Simulation summary

We ran r2SCAN on a (11-20)-oriented surface of Al4 As1 P2 Sb1 (P3m1) (d_slab = 10.0 Å) and found that its calculated smallest valence-to-conduction band gap at the same k-point is 1.523 eV.
We ran HSE06 on a (110)-oriented surface of Cs2 Se4 Sr1 Zn2 (C2/m) (d_slab = 12.2 Å) and found that its calculated smallest valence-to-conduction band gap at the same k-point is 2.956 eV.
When a (010)-oriented surface of Pb1 S1 Se1 Sn1 (Cm) (d_slab = 6.3 Å) is calculated with HISS, the calculated smallest valence-to-conduction band gap at the same k-point is 1.606 eV.
We ran HISS on F1 H3 K2 Mg1 (Immm) and found that its calculated smallest valence-to-conduction band gap at the same k-point is 5.535 eV and its direction-averaged hole mass m_h (harmonic mean) is 1.613 mₑ.
When a (001)-oriented surface of monoclinic Y2O3 (d_slab = 22.5 Å) is calculated with HSE06, the calculated smallest valence-to-conduction band gap at the same k-point is 1.880 eV. As measured, bulk Y2O3 (Ia-3) has a band gap of 5.5 eV.
When a 2D sheet of Bi1 Sb1 Se1 Te2 (R3m) (layer count 3) is calculated with HSE06, the calculated smallest valence-to-conduction band gap at the same k-point is 0.740 eV.
When a (100)-oriented surface of Cu1 Lu1 O3 (Pnma) (d_slab = 9.1 Å) is calculated with PBEsol, the calculated smallest valence-to-conduction band gap at the same k-point is 0.175 eV.
When a (110)-oriented surface of rock-salt SrS (d_slab = 8.4 Å) is calculated with vdW-DF, the calculated smallest valence-to-conduction band gap at the same k-point is 2.294 eV. Experiment gives bulk SrS (NaCl structure, Fm-3m) a smallest direct gap of 4.83 eV (2 K, at X).
We ran PBEsol on a (010)-oriented surface of C1 Cs1 N1 Se1 (Pnma) (d_slab = 6.3 Å) and found that its calculated smallest valence-to-conduction band gap at the same k-point is 3.869 eV.
We ran GW (G0W0@r²SCAN) on a (010)-oriented surface of Pb1 S1 Sn1 Te1 (P21/m) (d_slab = 4.3 Å) and found that its calculated smallest valence-to-conduction band gap at the same k-point is 2.552 eV.
We ran HSE06 on a (11-20)-oriented surface of Al1 Cu1 F6 (R-3) (d_slab = 4.8 Å) and found that its calculated smallest valence-to-conduction band gap at the same k-point is 2.445 eV and its maximum site-projected spin moment is 0.003 μB.
We ran HSE06 on Ga2 Ge2 O7 (C2/m) and found that its calculated smallest valence-to-conduction band gap at the same k-point is 4.597 eV and its direction-averaged hole mass m_h (harmonic mean) is 1.731 mₑ.
We ran mBEEF on a (100)-oriented surface of Cd4 Mg1 S5 (I-4m2) (d_slab = 8.2 Å) and found that its calculated smallest valence-to-conduction band gap at the same k-point is 2.500 eV.
We ran HSE06 on a (11-20)-oriented surface of Cd4 Hg1 S1 Te4 (R3m) (d_slab = 6.8 Å) and found that its calculated smallest valence-to-conduction band gap at the same k-point is 2.036 eV.
When As2 Li3 Y1 (P-3m1) is calculated with LDA (remark: doubtful: the gap is so narrow that the bands may be crossed or inverted), the calculated smallest valence-to-conduction band gap at the same k-point is 1.045 eV.
When a 2D sheet of Ga2 Se1 Te1 (P63mc) (layer count 3) is calculated with LDA, the calculated smallest valence-to-conduction band gap at the same k-point is 0.510 eV. Measurements on GaTe0.5Se0.5 (alloy, monoclinic, C2/m) find a band gap of 1.8 eV (nanostructure, photoluminescence).